HgZn7S7Te (Pm) | DD-r2SCANH | computed widest gap near the Fermi level 1.879 eV | computed gap between filled and empty levels 1.879 eV
Sr5Cu2O8 (strontium copper oxide) (#139), neutral Sr vacancy (VSr) (site 1 of 2), calculated in a cell of 45 atoms | DD-RSH-CAM (remark: doubtful) | computed widest gap near the Fermi level 1.427 eV
SnSi5C6 (P-4m2), Ga substituting for Sn, 1 in 4 | PBEsol+D3(BJ) | computed widest gap near the Fermi level 0.888 eV | computed gap between filled and empty levels 0.000 eV
Ga3AlAs2Sb2 (Pm), In substituting for Ga (site 3 of 3), 1 in 12 | PBE0-1/3 | computed widest gap near the Fermi level 1.409 eV | computed gap between filled and empty levels 1.409 eV
Ga7AlN6P2 (#6), neutral Al-on-Ga antisite (AlGa) (site 5 of 5), calculated in a cell of 32 atoms | HSE06 | computed widest gap near the Fermi level 0.584 eV | computed gap between filled and empty levels 0.584 eV
SrCaHf2O6 (strontium calcium hafnium oxide) (#44), neutral native O interstitial (O_i), calculated in a cell of 30 atoms | DD-r2SCANH | computed widest gap near the Fermi level 6.948 eV | computed gap between filled and empty levels 6.948 eV
La2LuScO6 (lanthanum lutetium scandium oxide) (#187) | HSE06 | computed widest gap near the Fermi level 4.893 eV | computed gap between filled and empty levels 4.893 eV
MgCd2Te3 (P21), neutral Te vacancy (site 3 of 3), 24-atom cell | PBE0 | computed widest gap near the Fermi level 2.488 eV | computed gap between filled and empty levels 2.488 eV
Ga5AlPAs5 (Cm) | WC | computed widest gap near the Fermi level 0.772 eV | computed gap between filled and empty levels 0.772 eV
Mg2CuInS4 (magnesium copper indium sulfide) (#121), Cd substitutional on Cu (CdCu), 1-in-4 replacement | PBEsol | computed widest gap near the Fermi level 0.882 eV | computed gap between filled and empty levels 0.000 eV
MgAg2GeTe4 (#121) | HISS (remark: doubtful) | computed widest gap near the Fermi level 1.076 eV
MgCd2HgS4 (magnesium cadmium mercury sulfide) (#156), neutral Mg vacancy (VMg), calculated in a cell of 32 atoms | r²SCAN (remark: doubtful: the moment doesn't fit the electron count, so bands are partly filled on this k-mesh) | computed widest gap near the Fermi level 1.087 eV | computed gap between filled and empty levels 0.000 eV
β-PbO (#57), Ir substitutional on Pb (IrPb), 1-in-16 replacement | LDA (remark: doubtful) | computed widest gap near the Fermi level 0.462 eV [expt.: undoped PbO (massicot (β), Pbcm): band gap = 2.8 eV (approximate value)]
SiSb4Te7 (#164), Bi substitutional on Te (BiTe) (site 4 of 4), 1-in-28 replacement | HSE06 | computed widest gap near the Fermi level 0.462 eV | computed gap between filled and empty levels 0.000 eV
Zn5STe4 (#8), Sb substitutional on Zn (SbZn) (next to 4 Te), 1-in-25 replacement | DD-RSH-CAM | computed widest gap near the Fermi level 1.314 eV | computed gap between filled and empty levels 1.314 eV | net spin moment of the cell 1 μB | largest spin moment on one atom 0.460 μB
wolframite NiWO4, Pt substitutional on Ni (PtNi), 1-in-4 replacement | PBE0-1/3 (remark: doubtful: the moment doesn't fit the electron count, so bands are partly filled on this k-mesh) | computed widest gap near the Fermi level 1.914 eV | computed gap between filled and empty levels 0.000 eV | net spin moment of the cell 4.75 μB | largest spin moment on one atom 1.744 μB [expt.: undoped NiWO4 (monoclinic wolframite, P2/c): band gap = 3.0 eV (powder, 300 K, optical absorption)]
Mg2ZnO3 (P42/mmc) | LDA | computed widest gap near the Fermi level 2.017 eV | computed gap between filled and empty levels 2.017 eV
LiSrP (lithium strontium phosphide) (#129), neutral Sr vacancy (VSr), calculated in a cell of 24 atoms | HSE06 (remark: doubtful: the moment doesn't fit the electron count, so bands are partly filled on this k-mesh) | computed widest gap near the Fermi level 1.733 eV | computed gap between filled and empty levels 0.000 eV | net spin moment of the cell 1 μB | largest spin moment on one atom 0.151 μB
BeCu2SnTe4 (beryllium copper tin telluride) (#82), S substitutional on Te (STe), 1-in-16 replacement | GW (G₀W₀@r2SCAN) | computed widest gap near the Fermi level 0.447 eV | computed gap between filled and empty levels 0.447 eV
In3Ga2P4As (#119), Te substitutional on As (TeAs), 1-in-5 replacement | HSE06 | computed widest gap near the Fermi level 1.309 eV | computed gap between filled and empty levels 0.000 eV
wolframite-type MgWO4 (P2/c), P substituting for O (next to 1 W), 1 in 16 | HSE06 | computed widest gap near the Fermi level 1.891 eV | computed gap between filled and empty levels 1.891 eV | net spin moment of the cell 1 μB [expt.: undoped MgWO4 (wolframite, P2/c): band gap = 4.06 eV (direct, optical absorption)]
Fr2NaRhF6 (francium sodium rhodium fluoride) (#225) | HSE06 | computed widest gap near the Fermi level 4.396 eV | computed gap between filled and empty levels 4.396 eV
Cd4HgZnTe6 (cadmium mercury zinc telluride) (#146), neutral Hg-on-Te antisite (HgTe) (next to 3 Cd and 1 Zn), calculated in a cell of 24 atoms | DD-r2SCANH | computed widest gap near the Fermi level 0.911 eV | computed gap between filled and empty levels 0.911 eV
Sc7AlN8 (scandium aluminum nitride) (#166), O substitutional on N (ON) (site 2 of 4), O doping level: 12.5% | HSE06 | computed widest gap near the Fermi level 0.947 eV | computed gap between filled and empty levels 0.000 eV